{"compound": "trigonal Al1 Ga2 N3", "space_group": "P3m1", "method": "r2SCAN meta-GGA", "remark": "without LO-TO splitting", "highest phonon wavenumber at q = 0 (without LO–TO splitting) [cm-1]": 768}
{"compound": "triclinic Ag1 Cu1 Ge1 S1 Se3 Sr1", "space_group": "P1", "method": "MACE-MPA-0 (machine-learned potential)", "remark": "without LO-TO splitting", "highest phonon wavenumber at q = 0 (without LO–TO splitting) [cm-1]": 323}
{"compound": "gamma-Ge2SiN4", "system": "+3% biaxial strain in the (111) plane", "method": "r2SCAN meta-GGA", "remark": "without LO-TO splitting", "highest phonon wavenumber at q = 0 (without LO–TO splitting) [cm-1]": 822}
{"compound": "orthorhombic Mo2 Si4 Ta1 Ti1", "space_group": "Pmm2", "system": "-1.5% uniaxial strain along [010]", "method": "r2SCAN meta-GGA", "remark": "without LO-TO splitting", "highest phonon wavenumber at q = 0 (without LO–TO splitting) [cm-1]": 431}
{"compound": "trigonal In1 K1 Mo2 O8", "space_group": "P-3m1", "method": "r2SCAN meta-GGA", "remark": "without LO-TO splitting", "highest phonon wavenumber at q = 0 (without LO–TO splitting) [cm-1]": 984}
{"compound": "Zn5S2SeTe2", "space_group": "Cm", "system": "+1% biaxial strain in the (001) plane", "method": "DFT (PBEsol)", "remark": "without LO-TO splitting", "highest phonon wavenumber at q = 0 (without LO–TO splitting) [cm-1]": 305}
{"compound": "monoclinic As6 Mg4 Ta1 V1", "space_group": "Cm", "method": "r2SCAN meta-GGA", "remark": "without LO-TO splitting", "highest phonon wavenumber at q = 0 (without LO–TO splitting) [cm-1]": 353}
{"compound": "trigonal Ca1 F6 Sn1", "space_group": "P312", "method": "DFT (PBEsol)", "remark": "without LO-TO splitting", "highest phonon wavenumber at q = 0 (without LO–TO splitting) [cm-1]": 575}
{"compound": "rhombohedral Ba1 I1 Pb1", "space_group": "R-3m", "system": "+3% uniaxial strain along [11-20], other dimensions held", "method": "r2SCAN+D3(BJ)", "remark": "without LO-TO splitting", "highest phonon wavenumber at q = 0 (without LO–TO splitting) [cm-1]": 115}
{"compound": "tetragonal Sb2 Sn1 Zn1", "space_group": "I-42d", "method": "SOGGA", "remark": "without LO-TO splitting", "highest phonon wavenumber at q = 0 (without LO–TO splitting) [cm-1]": 206}
{"compound": "famatinite-type In3GaAs4", "method": "r2SCAN meta-GGA", "remark": "without LO-TO splitting", "highest phonon wavenumber at q = 0 (without LO–TO splitting) [cm-1]": 243}
{"compound": "rhombohedral Cl6 Hg1 Sn1", "space_group": "R-3", "method": "HSE06 hybrid DFT", "remark": "without LO-TO splitting", "highest phonon wavenumber at q = 0 (without LO–TO splitting) [cm-1]": 313}
{"compound": "beta-GaS", "space_group": "P63/mmc", "system": "+1.5% uniaxial strain along [0001]", "method": "rev-vdW-DF2", "remark": "without LO-TO splitting", "highest phonon wavenumber at q = 0 (without LO–TO splitting) [cm-1]": 354, "measured": "unstrained GaS (layered hexagonal, P63/mmc): highest zone-centre phonon = 359 cm⁻¹ (Raman spectroscopy)"}
{"compound": "rhombohedral Br2 Fr1 K1", "space_group": "R-3m", "method": "DFT (PBEsol)", "remark": "without LO-TO splitting", "highest phonon wavenumber at q = 0 (without LO–TO splitting) [cm-1]": 112}
{"compound": "Co4Zn", "space_group": "I4/m", "method": "r2SCAN meta-GGA", "remark": "without LO-TO splitting", "highest phonon wavenumber at q = 0 (without LO–TO splitting) [cm-1]": 269}
{"compound": "tetragonal Sb1 Sc1 Se1", "space_group": "I4/mmm", "method": "r2SCAN meta-GGA", "remark": "without LO-TO splitting", "highest phonon wavenumber at q = 0 (without LO–TO splitting) [cm-1]": 217}
{"compound": "tetragonal Au1 V1", "space_group": "P4/nmm", "system": "at 16 GPa", "method": "DFT (PBEsol)", "remark": "without LO-TO splitting", "highest phonon wavenumber at q = 0 (without LO–TO splitting) [cm-1]": 248}
{"compound": "Al5P2AsSb2", "space_group": "R3m", "method": "r2SCAN meta-GGA", "remark": "without LO-TO splitting", "highest phonon wavenumber at q = 0 (without LO–TO splitting) [cm-1]": 442}
{"compound": "tetragonal In1 O4 V1", "space_group": "I41/a", "system": "on the lattice of ScVO4", "method": "r2SCAN+D3(BJ)", "remark": "without LO-TO splitting", "highest phonon wavenumber at q = 0 (without LO–TO splitting) [cm-1]": 866, "measured": "unstrained In1 O4 V1 (Cmcm): highest zone-centre phonon = 918 cm⁻¹ (Raman)"}
{"compound": "tetragonal Hf2 Mg1 N1 Sc1", "space_group": "P4/mmm", "method": "DFT (PBEsol)", "remark": "without LO-TO splitting", "highest phonon wavenumber at q = 0 (without LO–TO splitting) [cm-1]": 540}
{"compound": "Y2O2Te", "space_group": "I4/mmm", "system": "at 2.5 GPa", "method": "r2SCAN meta-GGA", "remark": "without LO-TO splitting", "highest phonon wavenumber at q = 0 (without LO–TO splitting) [cm-1]": 531}
{"compound": "gahnite (ZnAl2O4)", "method": "PET-OMAD-S (machine-learned potential)", "remark": "without LO-TO splitting", "highest phonon wavenumber at q = 0 (without LO–TO splitting) [cm-1]": 746, "measured": "highest zone-centre phonon = 758 cm⁻¹ (single crystal, Raman)"}
{"compound": "monoclinic Pb6 S1 Se5", "space_group": "C2/m", "system": "+1% biaxial strain in the (100) plane", "method": "PET-OMat-S (machine-learned potential)", "remark": "without LO-TO splitting", "highest phonon wavenumber at q = 0 (without LO–TO splitting) [cm-1]": 157}
{"compound": "monoclinic Cl4 Cs2 In1 Tl1", "space_group": "P2/m", "method": "r2SCAN meta-GGA", "remark": "without LO-TO splitting", "highest phonon wavenumber at q = 0 (without LO–TO splitting) [cm-1]": 142}
{"compound": "tetragonal Cl4 Fr2 Pb1", "space_group": "I4/mmm", "method": "BLYP+SOC", "remark": "without LO-TO splitting", "highest phonon wavenumber at q = 0 (without LO–TO splitting) [cm-1]": 170}
{"compound": "rhombohedral O2 Sc1 Y1", "space_group": "R-3m", "method": "PET-OMat-S (machine-learned potential)", "remark": "without LO-TO splitting", "highest phonon wavenumber at q = 0 (without LO–TO splitting) [cm-1]": 618}
{"compound": "tetragonal Pd1 V4 Zn1", "space_group": "P4/mmm", "method": "PET-OMat-S (machine-learned potential)", "remark": "without LO-TO splitting", "highest phonon wavenumber at q = 0 (without LO–TO splitting) [cm-1]": 289}
{"compound": "B4 MgSe", "system": "-4.5% biaxial strain in the (10-10) plane, other dimensions held", "method": "PBEsol+D3(BJ)+SOC", "remark": "without LO-TO splitting", "highest phonon wavenumber at q = 0 (without LO–TO splitting) [cm-1]": 341}
{"compound": "CsZnTlF4", "space_group": "I4mm", "method": "DFT (PBEsol)", "remark": "without LO-TO splitting", "highest phonon wavenumber at q = 0 (without LO–TO splitting) [cm-1]": 392}
{"compound": "ScNiCoIn", "space_group": "F-43m", "method": "HSE06 hybrid DFT", "remark": "without LO-TO splitting", "highest phonon wavenumber at q = 0 (without LO–TO splitting) [cm-1]": 249}
{"compound": "tetragonal Ag1 Cu1 In2 Se4", "space_group": "I-4", "system": "at 4 GPa", "method": "r2SCAN meta-GGA", "remark": "without LO-TO splitting", "highest phonon wavenumber at q = 0 (without LO–TO splitting) [cm-1]": 232}
{"compound": "hexagonal Li5 Pd1", "space_group": "P-62m", "method": "MACE-MPA-0 (machine-learned potential)", "remark": "without LO-TO splitting", "highest phonon wavenumber at q = 0 (without LO–TO splitting) [cm-1]": 386}